- LaY₂TaO₇ (Cmcm, orthorhombic): r²SCAN (remark: without LO-TO splitting) highest Γ-point phonon frequency 854 cm⁻¹
- Co₄SnS₈ (F4̄3m, cubic): r²SCAN (remark: without LO-TO splitting) highest Γ-point phonon frequency 415 cm⁻¹
- La₂SiO₄Se (Pbcm, orthorhombic): r²SCAN (remark: without LO-TO splitting) highest Γ-point phonon frequency 948 cm⁻¹
- NaMgAs (P4/nmm, tetragonal): r²SCAN (remark: without LO-TO splitting) highest Γ-point phonon frequency 316 cm⁻¹
- Sr₂Sb₂O₅ (Pnma, orthorhombic): r²SCAN (remark: without LO-TO splitting) highest Γ-point phonon frequency 731 cm⁻¹
- IrSb₂ (P2₁/c, monoclinic): r²SCAN (remark: without LO-TO splitting) highest Γ-point phonon frequency 233 cm⁻¹
- SnTaF₇ (P2₁/m, monoclinic): r²SCAN (remark: has imaginary modes; without LO-TO splitting) highest Γ-point phonon frequency 668 cm⁻¹
- Cr₂Ti₄O₁₁ (P1̄, triclinic): r2SCAN+U (remark: without LO-TO splitting) highest Γ-point phonon frequency 802 cm⁻¹
- Er3Al2 (P42/mnm): r²SCAN (remark: without LO-TO splitting) highest Γ-point phonon frequency 311 cm⁻¹
- LaCoAl₄ (Pmma, orthorhombic): r²SCAN (remark: without LO-TO splitting) highest Γ-point phonon frequency 442 cm⁻¹
- Ba₂BiAlO₆ (Fm3̄m, cubic): r²SCAN (remark: without LO-TO splitting) highest Γ-point phonon frequency 680 cm⁻¹
- lead hydroxychloride (Pb(OH)Cl) (Pnma, orthorhombic): r²SCAN (remark: without LO-TO splitting) highest Γ-point phonon frequency 3750 cm⁻¹; vs observed: highest zone-centre phonon = 3506 cm⁻¹ (Raman microscopy)